* Be2GaPN4 (I-42m): HSE06 calculated band gap 4.73 eV
* Hg2Cd2TeSe3 (C2): HSE06 calculated band gap 0.65 eV
* Cu2MgGeTe4 (I-4): r²SCAN (remark: without spin-orbit coupling) calculated band gap 0.16 eV
* SrPb5Cu2S7 (P1): r²SCAN calculated band gap 1.29 eV
* BaHg3ZnTe5 (P213): r²SCAN+rVV10 calculated band gap 0.77 eV
* LiAlSi2N4 (Pc): HSE06 calculated band gap 6.04 eV
* Cs2HfCl6 (Fm-3m): HSE06+D3 calculated band gap 5.55 eV [experimental value: optical gap 5.6 eV (powder, photoluminescence excitation maximum of the intrinsic 375 nm emission)]
* TlAgS (Pnma): HSE06 calculated band gap 1.07 eV
* Na4P2Se6 (P21/c): r²SCAN+rVV10 calculated band gap 2.21 eV
* K8Ag8Mg8HfSn7O32 (P1): HSE06 calculated band gap 2.96 eV
* KCuHfS3 (Cmcm): r²SCAN calculated band gap 0.99 eV [experimental value: optical gap 1.7 eV (roughly, at an unstated temperature, by diffuse reflectance, on a powder)]
* Sc3SiSe2 (C2/c): r²SCAN+rVV10 calculated band gap 0.00 eV
* Zn4GeTe5 (P3m1): HSE06 calculated band gap 1.62 eV
* TbCuSi (P63/mmc): r²SCAN (remark: 4f levels left out) calculated band gap 0.00 eV
* Cs2Ba25Ti2O28 (I4mm): HSE06 calculated band gap 0.00 eV
* Li3AgIn4S8 (P-4): HSE06 calculated band gap 2.67 eV
* Sr16Ca7AlTaW7O48 (P1): r²SCANh calculated band gap 4.14 eV
* Ti3CrC4 (C2/m): r²SCAN calculated band gap 0.00 eV
* RbHgI3 (P4/mmm): DD-RSH-CAM with spin-orbit coupling calculated band gap 1.57 eV
* Sc7In2B10Sb (P3m1): r²SCAN calculated band gap 0.00 eV
* InGa2S4 (Imm2): HSE06 calculated band gap 2.74 eV
* CoNiRhZn (F-43m): r²SCAN calculated band gap 0.00 eV
* PrCu16Zn7AlGe7S32 (Cm): B3LYP (remark: 4f levels left out) calculated band gap 1.64 eV
* BaAu5 (P6/mmm): r²SCAN calculated band gap 0.00 eV [experimental value: band gap 0 eV (a metal, no gap)]